First-principles data

MACE-MPA-0 (a learned potential that was trained on PBE), at its own relaxed structure and not DFT's gives corundum-type Ti2O3 in R-3c a formation energy of -2.82 eV per atom. When Ti2O3 (R-3c) is measured, the formation enthalpy is -1520 kJ/mol (α, 298 K). r2SCAN0 gives Heusler Co2MnSi in Fm-3m a formation energy of -0.31 eV per atom. As measured, it has a formation enthalpy of -169 kJ/mol (at 298 K, by direct synthesis calorimetry). optB88-vdW predicts that B31 NiSi has a formation energy of -0.43 eV per atom. Experiment gives it a formation enthalpy of -86.3 kJ/mol, or -0.447 eV/atom. optB86b-vdW gives delta-TaN in Fm3̄m a formation energy of -1.05 eV per atom. As measured, TaN (phase not stated) has a formation enthalpy of -58.2 kcal/mol (298 K). r2SCAN+D3 predicts that Fe2MnGa in Fm-3m has a formation energy of -0.07 eV per atom. SCAN predicts that A15 Cr3Ga in Pm-3n has a formation energy of 0.01 eV per atom. When Cr3Ga (Pm-3n) is measured, the formation enthalpy is -47.2 kJ/mol (powder, 298 K, direct synthesis calorimetry). OFR2 gives Ti₂Ga intermetallic in P6₃/mmc a formation energy of -0.43 eV per atom. Measurements on it find a formation enthalpy of -117 kJ/mol (give or take 0.015, by high-temperature direct synthesis calorimetry). HSE06 gives Rb2CuCl4 in Cmce a formation energy of -1.52 eV per atom. PBE gives the sodium iron oxide NaFeO₂ in Pna2₁ a formation energy of -1.53 eV per atom. Experiment gives it a formation enthalpy of -698.3 kJ/mol (orthorhombic, 298 K). r2SCAN predicts that monoclinic NiNaO₂ has a formation energy of -1.40 eV per atom. r2SCAN+D4 gives PrNi₅ intermetallic in P6/mmm a formation energy of -0.21 eV per atom. Measurements on it find a formation enthalpy of -160.6 kJ/mol (CaCu5 type). vdW-DF2 gives dimorphite (As₄S₃) a formation energy of -0.14 eV per atom.